Computed values

Crystal; Symmetry; Case; Functional; Atomic volume [Å3/atom]; experiment
lead iron tin oxide PbFe₂SnO₆; R3, #146; uniaxial [0001] strain of -0.8%; PET-OMat-S (machine-learned potential); 12.5; -
palladium nickel germanide PdNiGe₂; P2₁/m, #11; biaxially strained by +3% in the (001) plane; DFT (PBEsol); 14.8; -
L12 PtFe₃; -; -; rVV10; 13.3; volume = 12.97 Å³/atom (diffraction)
β-yttrium disilicate; C2/m, #12; uniaxial [001] strain of +1%; MACE-MPA-0 (machine-learned potential); 13.5; unstrained Y2Si2O7 (C2/m): volume = 12.91 Å³/atom (100 K, diffraction)
PdPb₂ intermetallic; I4/mcm, #140; biaxially strained by -0.5% in the (001) plane; r2SCAN meta-GGA; 23.6; unstrained PdPb2 (I4/mcm): volume = 22.95 Å³/atom (diffraction)
Mn2Rh2SbPb3; Pm; -; DFT (PBE); 21.5; -
hafnium tantalum niobium silicide HfTa₂NbSi₄; Pmm2, #25; -; DFT (PBE); 16.5; -
GeSi₂O₆; C222, #21; biaxially strained by -3% in the (001) plane; MACE-MPA-0+D3(BJ) (machine-learned potential); 14.3; -
W₂MoS₅Se; Cm, #8; uniaxial [010] strain of +1%; PBE+D3(BJ); 17.9; -
Mg2CrCo5B2; P4/mbm; -; DFT (PBE); 10.6; -
ordered In₀.₇₅Ga₀.₂₅As₀.₅Sb₀.₅; P4̄m2, #115; -; DFT (PBE); 31.4; -
ordered NbS₀.₅Se₁.₅; P6̄m2, #187; -; PBE+D3(BJ); 20.6; -
ilmenite sodium bismuthate; R3̄, #148; -; DFT (PBE); 15.5; volume = 14.30 Å³/atom (diffraction)
α-bismuth ferrite; -; biaxially strained by +1.2% in the (0001) plane; DFT (PBEsol); 12.3; unstrained BiFeO3 (R3c): volume = 12.47 Å³/atom (295 K, diffraction)
tantalum pentoxide; I4/mmm, #139; -; DFT (PBE); 18.8; Ta2O5 (Pmmm): volume = 12.73 Å³/atom (diffraction)
Pb₃Fe₂Si₄O₁₄; P321, #150; -; PBE+U; 12.9; -